Computed values

* Al2 Cu1 P1 S2 in #119: WC ΔEf -0.75 eV per atom
* Al2 La2 S1 Se3 in #6: AM05 (remark: doubtful) direction-averaged hole mass mh (harmonic mean) 0.727 m0
* InAlS3 in R3m, +2.25% biaxial strain in the (0001) plane, other dimensions held: PET-OMat-S+D3(BJ) (machine-learned potential) strain energy 9.482 meV atom⁻¹, average of the two in-plane principal stresses (tension taken as positive) 3.035 GPa
* Ge5 S5 Sn1 Te1 in #156: r2SCAN meta-GGA (remark: doubtful: it relaxed to a cell whose proportions differ from the given one's by over 8%) lowest zone-centre optic mode frequency (negative when imaginary) 14.42 cm-1
* As5 Ga1 Y4 in #44: OFR2 V/N 30.5 Å^3/atom
* Al1 Ca3 O1 in #221: r2SCAN meta-GGA V/N 22.5 Å^3/atom
* hafnium monosilicide in #194: DFT (PBEsol) (remark: doubtful) average vF 5.033 10⁵ m/s
* Pt3 Zr5 in #115: rev-vdW-DF2 (remark: doubtful: it includes the strain energy of another functional's geometry) ΔEf -0.77 eV per atom
* TaV2C in Cmcm: LAK electronic density of states near the Fermi level (within about 0.2 eV) 0.357 states/eV per atom
* niobium iron antimonide in #216: r2SCAN meta-GGA lowest zone-centre optic mode frequency (negative when imaginary) 209.2 cm-1, κl,avg (300 K) 30.43 W/(m K), average lattice thermal conductivity of the isotopically pure crystal at room temperature 30.75 W/(m K); vs measured: thermal conductivity 17 W/(m K) (polycrystal, 295 K)
* vanadium monoxide in #189: r2SCAN meta-GGA crystallographic density Dx 5.703 g/cm3, average nearest-neighbor distance ⟨dNN⟩ 1.952 angstrom, lattice constant a 4.822 angstrom, cell length c 2.904 angstrom, mean radius of the first coordination shell around the vanadium site 2.040 angstrom; vs measured: VO (rock-salt, Fm-3m): density 5.758 g/cm³ (287 K)
* N6 Zn1 in #5, -2.4% (001) biaxial strain: DFT (PBEsol) calculated smallest valence-to-conduction band gap at the same k-point 3.319 eV
* Hg1 Mg2 Se4 Zn1 in #115: PET-MAD-S 1.6 (machine-learned potential) elastic constant C44 26.39 GPa, νH 0.334, longitudinal wave velocity of the polycrystalline aggregate 3.864 km/s, transverse sound velocity vt of the polycrystalline aggregate 1.930 km/s, θD from elastic constants 217.0 K
* AlB2-type yttrium disilicide: DFT-LDA electronic density of states near the Fermi level (within about 0.2 eV) 0.603 states/eV per atom, average vF 6.516 10⁵ m/s
* antiperovskite La3AlC: SevenNet-0 (machine-learned potential) V/N 28.2 Å^3/atom
* Si1 Y3 Zn2 in #123: SevenNet-0 (machine-learned potential) (remark: without LO-TO splitting) top zone-centre optical mode 203 cm-1
* Ca1 Se1 Sr1 Te1 in #160: PET-OMat-S+D3(BJ) (machine-learned potential) elastic constant C44 36.16 GPa, νH 0.243, longitudinal wave velocity of the polycrystalline aggregate 4.162 km/s, transverse sound velocity vt of the polycrystalline aggregate 2.425 km/s, θD from elastic constants 256.2 K
* Au8 Mn3 Ti1 in #71: MACE-MPA-0 (machine-learned potential) V/N 17.2 Å^3/atom
* MgHgSn2As3P in P1, +0.75% biaxial strain in the (001) plane: r2SCAN meta-GGA V/N 27.5 Å^3/atom
* Cs3 I1 O1 in #221: SevenNet-0 (machine-learned potential) (remark: without LO-TO splitting) top zone-centre optical mode 95 cm-1
* Ge2 Rh1 Si1 Sr1 in #107: r2SCAN+rVV10 electronic density of states near the Fermi level (within about 0.2 eV) 0.340 states/eV per atom
* Cu3 K1 P2 Rb2 in #166: DFT (PBEsol) θD from elastic constants 176.5 K
* Nb3SeS5 in R3: rVV10 calculated electronic band gap 0.00 eV
* Nb1 Ni1 Pt1 in #15: r2SCAN meta-GGA electronic density of states near the Fermi level (within about 0.4 eV) 0.661 states/eV per atom, G_Hill 85.55 GPa, isotropic Young's modulus in the Voigt–Reuss–Hill (VRH) scheme 229.1 GPa, highest phonon frequency at q = 0 for the cell used in the calculation 275.3 cm-1, νH 0.339, longitudinal wave velocity of the polycrystalline aggregate 5.136 km/s
* Au3 Zn1 in #123: HSE06 hybrid DFT electronic density of states near the Fermi level (within about 0.2 eV) 0.241 states/eV per atom, average vF 12.26 10⁵ m/s
* LiSrZrAu in F-43m: r2SCAN meta-GGA crystallographic density Dx 6.740 g/cm3, average nearest-neighbor distance ⟨dNN⟩ 3.129 angstrom, lattice constant a 7.225 angstrom, average distance from the Sr site to its 8 nearest neighbors 3.129 angstrom
* Sc2OS2 in Cmc21: r2SCAN+D3(BJ) crystallographic density Dx 3.497 g/cm3, average nearest-neighbor distance ⟨dNN⟩ 2.274 angstrom, lattice constant a 3.516 angstrom, cell parameter along the b axis 13.78 angstrom, cell length c 6.665 angstrom, mean radius of the first coordination shell around the scandium site 2.337 angstrom
* BaZnOTe in P63mc: r2SCAN meta-GGA ΔEf -1.84 eV per atom
* Ti2AlN in P63/mmc, +2.25% shear strain between [0001] and [11-20]: DFT (PBEsol) calculated electronic band gap 0.00 eV; vs measured: unstrained Ti2AlN (MAX phase, P63/mmc): band gap 0 eV (a metal, no gap)
* Ti3Pt3GeSi2 in Imm2: WC direction-averaged hole mass mh (harmonic mean) 0.727 m0
* Cu2 Mg1 Y1 in #225: DFT (PBEsol) (remark: doubtful: two programs disagree under PBEsol) electron-phonon resistivity at 300 K 25.6 uOhm cm
* Ga3 Hf2 Ir3 Mg3 Ti1 in #44, +3.6% (001) biaxial strain: vdW-DF2 strain energy 4.571 meV atom⁻¹, average of the two in-plane principal stresses (tension taken as positive) 1.511 GPa